| formula | symmetry | system | functional | remark | result | experiment |
|---|---|---|---|---|---|---|
| monoclinic TaVO5 | P2_1/m | biaxially strained by +1.2% in the (001) plane | PBEsol | - | volume 13.1 Å³ per atom | unstrained TaVO5 (Pnma): volume = 16.19 Å³/atom (diffraction) |
| Li2NbBiO6 | R3 | - | r2SCAN | doubtful | hole mass (harmonic mean over directions) 1.990 m_e | - |
| spinel cadmium indium oxide | - | biaxially strained by -3% in the (110) plane | PBE | - | volume 14.0 Å³ per atom | unstrained CdIn2O4 (Fd-3m): volume = 13.75 Å³/atom (diffraction) |
| HfZrO4 | Cmmm | +0.8% uniaxial strain along [001] | PBEsol | - | lattice constant a 6.809 Å; lattice constant b 6.824 Å; lattice constant c 3.246 Å; density 7.348 g/cm³; mean distance to the nearest neighbour 2.082 Å; shortest distance from O to its first shell of neighbours 2.072 Å | - |
| Al6Sb5As | Pm | +3% uniaxial strain along [100], other dimensions held | PBEsol | - | hole mass (harmonic mean over directions) 0.157 m_e; energy relative to the unstrained cell 7.814 meV/atom; uniaxial stress, positive in tension 2.906 GPa | - |
| Sn4SiGe5 | Imm2 | - | MACE-MPA-0 (machine-learned potential) | - | volume 27.4 Å³ per atom | - |
| orthorhombic SnSi11 | C222 | at the lattice parameters of GeSi11 | PBEsol | - | theoretical band gap 0.00 eV | - |
| orthorhombic ordered Sn0.25Si0.75 | Fmm2 | strained +3.6% in shear between [100] and [001] | LDA | - | energy relative to the unstrained cell 4.088 meV/atom; shear stress 1.525 GPa | - |